Calculated properties

cubic InP (space group F-43m, cubic), ε_[110] = -3%, uniaxial by GGA-PBE (remark: without LO-TO splitting) -> maximum zone-center phonon frequency (no LO-TO splitting) 291 cm⁻¹ [measured: unstrained InP (zincblende, F-43m): highest zone-centre phonon = 308.2 cm⁻¹ (4.2 K, quoted from earlier work)]
Ag1 F2 Li1 (space group Pmn21, orthorhombic) by GGA-PBE (remark: without LO-TO splitting) -> maximum zone-center phonon frequency (no LO-TO splitting) 482 cm⁻¹
Cl3 P1 Sc2 (space group P4/mmm, tetragonal) by PW91 (remark: without LO-TO splitting) -> maximum zone-center phonon frequency (no LO-TO splitting) 269 cm⁻¹
dhcp Al (space group P63/mmc, hexagonal), (0001) plane strained biaxially by +3% by GGA-PBE (remark: without LO-TO splitting) -> maximum zone-center phonon frequency (no LO-TO splitting) 330 cm⁻¹
In2 N5 Sc2 Y1 (space group R-3m, rhombohedral) by MACE-MPA-0+D3(BJ) (machine-learned potential) (remark: without LO-TO splitting) -> maximum zone-center phonon frequency (no LO-TO splitting) 551 cm⁻¹
Te2 W1, isolated sheet, +1% in-plane biaxial strain by GGA-PBEsol (remark: without LO-TO splitting) -> maximum zone-center phonon frequency (no LO-TO splitting) 247 cm⁻¹
Ge2 O8 Si1 Sn1 (space group C2/m, monoclinic) by MACE-MPA-0 (machine-learned potential) (remark: without LO-TO splitting) -> maximum zone-center phonon frequency (no LO-TO splitting) 792 cm⁻¹
Mn2 O4 Si1 (space group Fd-3m, cubic) by SevenNet-l3i5 (machine-learned potential) (remark: not the ground state; without LO-TO splitting) -> maximum zone-center phonon frequency (no LO-TO splitting) 772 cm⁻¹
hexagonal-diamond Ge, (0001) plane strained biaxially by +2.4% by r²SCAN (remark: without LO-TO splitting) -> maximum zone-center phonon frequency (no LO-TO splitting) 284 cm⁻¹ [measured: unstrained Ge (4-layer polytype, P63/mmc): highest zone-centre phonon = 299 cm⁻¹ (powder, Raman)]
AgLi3Se2 (space group R-3m) by GGA-PBEsol (remark: without LO-TO splitting) -> maximum zone-center phonon frequency (no LO-TO splitting) 444 cm⁻¹
Al4PN3 (space group P-43m) by PET-OMAD-S (machine-learned potential) (remark: without LO-TO splitting) -> maximum zone-center phonon frequency (no LO-TO splitting) 568 cm⁻¹
Hf1 Si4 Zr1 (space group C2/m, monoclinic) by SevenNet-0 (machine-learned potential) (remark: without LO-TO splitting) -> maximum zone-center phonon frequency (no LO-TO splitting) 404 cm⁻¹
Bi1 Sb1 Se3, isolated sheet by LDA (remark: without LO-TO splitting) -> maximum zone-center phonon frequency (no LO-TO splitting) 207 cm⁻¹
Ba1 Ge2 O6 Sr1 (space group P4/mmm, tetragonal) by MACE-MPA-0 (machine-learned potential) (remark: without LO-TO splitting) -> maximum zone-center phonon frequency (no LO-TO splitting) 617 cm⁻¹
hcp Ag (space group P63/mmc, hexagonal), (0001) plane strained biaxially by -1.5% by GGA-PBE (remark: without LO-TO splitting) -> maximum zone-center phonon frequency (no LO-TO splitting) 156 cm⁻¹
Cu2 O4 Si1 Zn1 (space group P-3m1, trigonal) by rigid-ion Morse (force field) (remark: without LO-TO splitting) -> maximum zone-center phonon frequency (no LO-TO splitting) 1098 cm⁻¹
Se2 Sn1, isolated sheet, uniaxial ΔL/L0 = +2.4% along the in-plane direction orthogonal to a shortest lattice vector by GGA-PBE (remark: without LO-TO splitting) -> maximum zone-center phonon frequency (no LO-TO splitting) 245 cm⁻¹
alpha-PbO (space group P4/nmm), -1.5% biaxial strain in the (001) plane, other dimensions held by PBE+D3(BJ) (remark: without LO-TO splitting) -> maximum zone-center phonon frequency (no LO-TO splitting) 420 cm⁻¹
sphalerite (ZnS) by CHGNet 0.3.0 (machine-learned potential) (remark: without LO-TO splitting) -> maximum zone-center phonon frequency (no LO-TO splitting) 228 cm⁻¹ [measured: highest zone-centre phonon = 277 cm⁻¹ (Raman scattering at room temperature)]
C5 Pb1 Si5 Sn1 (space group Cm, monoclinic) by MACE-MPA-0 (machine-learned potential) (remark: without LO-TO splitting) -> maximum zone-center phonon frequency (no LO-TO splitting) 773 cm⁻¹
full-Heusler NbFe2Al (space group Fm-3m), +0.75% biaxial strain in the (001) plane by GGA-PBEsol (remark: without LO-TO splitting) -> maximum zone-center phonon frequency (no LO-TO splitting) 347 cm⁻¹
Al1 In1 N4 Sc2 (space group C2/m, monoclinic), under uniaxial strain of +2.4% in the [100] direction, other dimensions fixed by GGA-PBEsol (remark: without LO-TO splitting) -> maximum zone-center phonon frequency (no LO-TO splitting) 631 cm⁻¹
Na1 O2 Sc1 (space group I41/amd, tetragonal), external pressure of 4.5 GPa by GGA-PBEsol (remark: without LO-TO splitting) -> maximum zone-center phonon frequency (no LO-TO splitting) 503 cm⁻¹
CuScCl2Br2 (space group Cm) by LDA (remark: without LO-TO splitting) -> maximum zone-center phonon frequency (no LO-TO splitting) 327 cm⁻¹
As1 Ba1 Li1 (space group P-6m2, hexagonal), (0001) plane strained biaxially by -2.4% by SevenNet-l3i5 (machine-learned potential) (remark: without LO-TO splitting) -> maximum zone-center phonon frequency (no LO-TO splitting) 357 cm⁻¹
α-V2O5, external pressure of 1 GPa by r2SCAN+D3(BJ)-ATM (remark: without LO-TO splitting) -> maximum zone-center phonon frequency (no LO-TO splitting) 1040 cm⁻¹ [measured: V2O5 (layered V2O5 (PDF 41-1426), Pmmn) at ambient pressure: highest zone-centre phonon = 996 cm⁻¹ (powder, operando Raman spectroscopy)]
As1 B4 P2 Sb1 (space group R3m, rhombohedral) by GGA-PBE (remark: without LO-TO splitting) -> maximum zone-center phonon frequency (no LO-TO splitting) 779 cm⁻¹
Si3 Sn1 (space group Fmm2, orthorhombic), (010) plane strained biaxially by +0.75% by GFN1-xTB (tight binding) (remark: without LO-TO splitting) -> maximum zone-center phonon frequency (no LO-TO splitting) 466 cm⁻¹
As1 In2 P1 (space group C2, monoclinic) by PET-MAD-S 1.6 (machine-learned potential) (remark: without LO-TO splitting) -> maximum zone-center phonon frequency (no LO-TO splitting) 309 cm⁻¹
Ag1 B2 H8 Li1 (space group P3m1, trigonal) by PET-MAD-S 1.6 (machine-learned potential) (remark: without LO-TO splitting) -> maximum zone-center phonon frequency (no LO-TO splitting) 2602 cm⁻¹
C15 ZrMo2, (001) plane strained biaxially by +0.8% by PET-OMat-S (machine-learned potential) (remark: without LO-TO splitting) -> maximum zone-center phonon frequency (no LO-TO splitting) 317 cm⁻¹
Al4 As1 Sb3 (space group P-43m, cubic) by PET-OMAD-S (machine-learned potential) (remark: without LO-TO splitting) -> maximum zone-center phonon frequency (no LO-TO splitting) 350 cm⁻¹